Simulation summary

With LAK, we obtain for trigonal Hf3Ta3C4 in P-3m1 (at p = 5 GPa) an atomic volume of 14.1 Å³/atom. With r²SCAN, we obtain for W2MoCrN4 in P3m1 a cell parameter a of 2.818 Å, a length of lattice vector c of 22.34 Å, a ρ of 12.35 g cm⁻³ and a mean nearest-neighbor separation of 2.118 Å. With WC, we obtain for a sheet of NbSe2 (+2% uniaxial strain along the shortest lattice vector, other dimensions fixed) an electronic density of states near the Fermi level (within about 0.2 eV) of 0.928 states/eV per atom, a strain energy of 3.803 meV/atom and a 2D uniaxial stress σ (positive in tension) of 1.761 N/m. Calculations on tetragonal AlCu in P4/mmm (-2.25% uniaxial strain parallel to [110]) with r²SCAN (remark: doubtful: it relaxed to a cell whose proportions differ from the given one's by over 8%) yield an atomic volume of 13.0 Å³/atom. Experiment gives unstrained AlCu (C2/m) a volume of 14.03 Å³/atom (diffraction). With GGA-PBEsol, we obtain for tetragonal AgScSb2O7 in I-4m2 (at p = 2.5 GPa) an atomic volume of 13.6 Å³/atom. With GGA-PBE, we obtain for rhombohedral BaAu4Sb2 in R-3m an atomic volume of 25.4 Å³/atom. With PET-OMat-S (machine-learned potential), we obtain for trigonal AlVC2 in P3m1 a shear modulus (VRH average) of 52.76 GPa, a Hill Young's modulus E_H of 143.4 GPa, a stiffness matrix element C11 of 273.1 GPa, a stiffness matrix element C12 of 209.5 GPa, a stiffness matrix element C13 of 78.92 GPa and a stiffness matrix element C33 of 274.3 GPa. Calculations on tetragonal LaMnRuSi2 in I-4m2 with GGA-PBEsol yield an atomic volume of 17.1 Å³/atom. With MACE-MPA-0 (machine-learned potential), we obtain for MnP-type FeAs (biaxially strained by -1.2% in the (010) plane) a strain energy of 1.990 meV/atom and an average in-plane stress (σ_xx + σ_yy)/2 (tensile > 0) of -2.051 GPa. With GGA-PBEsol, we obtain for monoclinic Al2Te3 in Cc an average distance from the Te site to its first coordination shell of 2.642 Å. Calculations on orthorhombic Ti3TaO8 in Immm with SevenNet-l3i5 (machine-learned potential) yield an atomic volume of 11.1 Å³/atom. Calculations on A7 Sb (+1.5% uniaxial strain parallel to [0001]) with GGA-PBEsol yield an atomic volume of 29.7 Å³/atom. In experiments on unstrained Sb (R-3m), the volume is 29.96 Å³/atom (4 K, diffraction). With MACE-MPA-0 (machine-learned potential), we obtain for trigonal AgCu6In5 in P3m1 a stiffness matrix element C44 of 3.23 GPa, a ν_H of 0.460, a longitudinal wave speed c_L in a polycrystal of 2.932 km/s, a transverse sound velocity v_t of the polycrystalline aggregate of 0.798 km/s and a θ_D from elastic constants of 102.5 K. Calculations on W4S5Se3 in Cm (Cm order with 45% unlike pairs) with PBE+D3(BJ) yield a ρ of 8.525 g cm⁻³, a mean nearest-neighbor separation of 2.438 Å, a cell parameter a of 25.46 Å, a unit-cell parameter b of 3.201 Å, a length of lattice vector c of 5.538 Å and a ∠(a, c) of the conventional cell of 102.2 °. Calculations on Mo3ReS5Se3 in P3m1 (+0.8% biaxial strain in the (0001) plane) with PBE+D3(BJ) yield a cell parameter a of 3.237 Å, a length of lattice vector c of 24.36 Å, a ρ of 6.548 g cm⁻³, a mean nearest-neighbor separation of 2.444 Å, a min. Re–1NN distance of 2.389 Å and a first-shell Re bond distance (max.) of 2.390 Å. Calculations on hexagonal LiCuSb in P63mc with GGA-PBE (remark: doubtful) yield an electronic density of states near the Fermi level (within about 0.2 eV) of 0.340 states/eV per atom. With rigid-ion Morse (force field), we obtain for tetragonal Ba2TiSnO6 in P4/mmm (uniaxial ε_[100] = +3%, ε_⊥ = 0) a strain energy of 10.47 meV/atom and a stress along the uniaxial loading direction (positive for tension) of 8.050 GPa. Calculations on MnFePtCo9 in P3m1 with MACE-MPA-0 (machine-learned potential) yield an atomic volume of 11.7 Å³/atom. With r²SCAN, we obtain for tetragonal CaI2 in P42/mnm a ρ of 3.788 g cm⁻³, a mean nearest-neighbor separation of 3.134 Å, a cell parameter a of 7.431 Å, a length of lattice vector c of 4.667 Å and an average distance from the I site to its 3 nearest neighbors of 3.143 Å. Experimentally, CaI2 (P-3m1) has a density of 3.96 g/cm³ (288 to 298 K). With PET-OMAD-S (machine-learned potential), we obtain for HfTi2V3N6 in C2/m an E_form of -1.55 eV atom⁻¹. Calculations on HfGeO4 in I41/a (+1.5% biaxial strain in the (001) plane) with rev-vdW-DF2 yield a conduction-band effective mass of 0.74 m0. Calculations on orthorhombic PbCrBO4 in Pnma with PBE+U yield a cell parameter a of 7.274 Å, a unit-cell parameter b of 6.089 Å and a length of lattice vector c of 8.134 Å. As measured, PbCrBO4 (Pnma) has a = 6.986, b = 5.94, c = 8.115 Å (powder X-ray diffraction, on the paper's own axes). With GGA-PBE, we obtain for rhombohedral ScAlN2 in R-3m a conduction-band effective mass of 0.34 m0. With GGA-PBEsol, we obtain for rhombohedral Li2SbPO6 in R-3 a ρ of 4.932 g cm⁻³, a mean nearest-neighbor separation of 1.784 Å, a cell parameter a of 4.867 Å, a length of lattice vector c of 12.93 Å and an average distance from the P site to its 6 nearest neighbors of 1.722 Å.